DFT results

## lanthanum zirconate [#12]
DFT-r2SCAN results
average volume per atom: 18.2 Å3/atom
expt.: La2Zr2O7 (Fd-3m): volume = 14.35 Å³/atom (diffraction)